[TASK] monoclinic NaSbSe2 [C2/m]: conduction-band effective mass = 0.23 m₀
[DFT (r2SCAN)] orthorhombic Ba4Au3Al [Pmm2], neutral barium vacancy defect (v_Ba) (site 3 of 4), 32-atom cell: mean outward NN displacement Δr around the defect = 0.095 Å, maximum host-atom displacement = 0.286 Å
[mBEEF] tetragonal MgPd5Te [P4/mmm]: DOS near EF (about ±0.4 eV) = 0.282 states/eV per atom
[MACE-MPA-0+D3(BJ) (machine-learned potential)] monoclinic ordered Cd0.4Zn0.6S [Cm], neutral sulfur vacancy defect (v_S) (site 2 of 5), 30-atom cell, from the pure elements: E_f = 3.7 eV
[AM05] tetragonal K3Ni2F7 [I4/mmm], strontium substituting for potassium (Sr_K) (9-fold site), 1 in 6 (remark: not the ground state): total spin magnetic moment of the cell = 7 μ_B, maximum atom-resolved spin moment = 1.552 μ_B
[MACE-MPA-0 (machine-learned potential)] orthorhombic TaCoSi [Pnma], neutral cobalt-on-tantalum antisite defect (Co_Ta), 24-atom cell, from the pure elements: E_f = 1.8 eV
[HISS] tetragonal AuCu2 (001) surface [I4_1/amd], 23.0 Å film (remark: doubtful: it includes the strain energy of another functional's geometry): γ_surf = 1.2 J m⁻²
[r2SCAN+rVV10] M-type LuTaO4 [C2/c], Pt substituting for Ta, 1 in 4 (remark: doubtful: it includes the strain energy of another functional's geometry): energy of substitution = 10.7 eV
[r2SCAN+rVV10] triclinic ordered MoS0.25Se0.75Te [P1], neutral selenium-on-tellurium antisite defect (Se_Te) (site 1 of 4), 24-atom cell, from the pure elements: E_f = -0.7 eV
[DFT (PBEsol)] orthorhombic YbCuSb [Cmc2_1], arsenic substituting for antimony (As_Sb), 1 in 8 (remark: doubtful: the cells may differ in a second way, such as a distortion that only some of them made, so their differences needn't come from the stated change): energy of substitution = -0.2 eV
[OFR2] YV6Sn6 [P6/mmm], In substituting for Sn (6-fold site), 5.56% In: DOS near EF (about ±0.4 eV) = 0.640 states/eV per atom
[hybrid DFT (HSE06)] trigonal Fe5Co (11-20) surface [P-3m1], 4.0 Å film: vacuum work function = 4.9 eV
[TM] trigonal NbSn3S7Se [P3m1], gallium substituting for tin (Ga_Sn) (site 3 of 3), 1 in 9 (remark: doubtful: it includes the strain energy of another functional's geometry): energy of substitution = 0.8 eV
[vdW-DF3-opt1] hexagonal YInO3 [P6_3cm], hafnium substituting for yttrium (Hf_Y) (site 2 of 2), 1 in 6: calculated maximum bandgap in the neighbourhood of the Fermi energy = 2.004 eV, calculated electronic gap between occupied and empty levels = 0.000 eV; vs measured: undoped YInO3 (P63cm): band gap 3.8 eV (powder, diffuse reflectance edge)
[r2SCAN+D3(BJ)] ordered PtS1.5Se0.5, phosphorus substituting for sulfur (P_S) (site 3 of 3) in a sheet, 1 in 18 (remark: doubtful): vacuum work function = 6.0 eV
[PBEsol+DMFT] rhombohedral LiRuO3 (11-20) surface [R3c], 7.5 Å film: largest local d moment surviving at long times in the paramagnet = 0.685 μ_B, instantaneous d-shell moment (maximum over sites) = 1.796 μ_B, quasiparticle mass enhancement 1/Z = 1.535
[r2SCAN+rVV10] Pb2SnS3, (100)-oriented film, about 8 Å thick ({110} on the underlying cubic axes), with Cd for the outermost Pb: E_vac − E_CBM = 4.1 eV
[SevenNet-0 (machine-learned potential)] monoclinic WSi7GeC7 [Cm], middle pair (remark: doubtful: the cells may differ in a second way, such as a distortion that only some of them made, so their differences needn't come from the stated change): E_int of the pair (< 0 for attraction) = -0.901 eV
[SevenNet-0 (machine-learned potential)] L12 HfIr3: K0 = 277 GPa; vs measured: bulk modulus 279 GPa (powder, high-pressure X-ray diffraction)
[hybrid DFT (HSE06)] monoclinic TlZnCl3 [Cc] (remark: doubtful: it relaxed to a cell whose proportions differ from the given one's by over 8%): calculated maximum bandgap in the neighbourhood of the Fermi energy = 5.336 eV, calculated electronic gap between occupied and empty levels = 5.336 eV
[PET-MAD-S 1.6 (machine-learned potential)] orthorhombic ordered Cs2PbCl2I1.5Br0.5 [Amm2]: formation energy from the elements = -1.8 eV/atom
[DFT (r2SCAN)] orthorhombic ordered LaGa0.5Al2.5 [Amm2], silicon substituting for gallium (Si_Ga), 1 in 4: DOS near EF (about ±0.4 eV) = 0.294 states/eV per atom
[hybrid DFT (HSE06)] cubic TaGe (001) surface [P2_13], 5.1 Å film: vacuum work function = 4.0 eV
[DFT (LDA)] ScAuAgGa, (110)-oriented film, about 9 Å thick, with Zn for the outermost Ag: vacuum work function = 4.3 eV